First-principles data

## Na2US3 (space group C2/m), (010) surface, 11.9 Å film
DFT (PBEsol) results
net moment: 0.3 μB per atom

## Cu3GeO4 (space group #31)
DFT (LDA) results
net moment: 0.0 μB per atom

## PuOs2Si2 (space group I4/mmm), (100) surface, 4.1 Å film
DFT (LDA) results
remark: doubtful
net moment: 0.8 μB per atom

## MnNiAl2 (space group P4/mmm)
hybrid DFT (HSE06) results
net moment: 0.8 μB per atom
experiment: Ni0.5Mn0.5Al (alloy, Pm-3m): saturation moment per atom = 0.385 μB (4 K, vibrating sample magnetometry)

## FeCaO2Cl (space group #12), (100) surface plane, 14.1 Å film
DFT (r2SCAN) results
remark: not the ground state
net moment: 0.9 μB per atom

## Ni2Mn, (001) surface slab, about 11 Å thick ({100} on the underlying cubic axes), with Co for the outermost Mn
BEEF-vdW results
net moment: 1.3 μB per atom

## SnCoCu4SiS7 (space group #1)
DFT (r2SCAN) results
remark: not the ground state
net moment: 0.2 μB per atom

## Pt7MnSi2 (space group #139), (100) surface plane, 3.9 Å film
r2SCAN+rVV10 results
remark: not the ground state
net moment: 0.5 μB per atom

## DyTiGe, (001) film, about 8 Å thick, with Sc for the outermost Dy
DFT (PBEsol) results
net moment: 0.0 μB per atom

## Pt3Pd2Fe4 (space group #42)
MS1 results
remark: doubtful: the cells may differ in a second way, such as a distortion that only some of them made, so their differences needn't come from the stated change
net moment: 1.6 μB per atom

## Ni6Pd6Fe2CoMn (space group #107)
LAK results
net moment: 1.2 μB per atom

## MnRbCl3 (space group #127)
WC results
remark: not the ground state
net moment: 1.0 μB per atom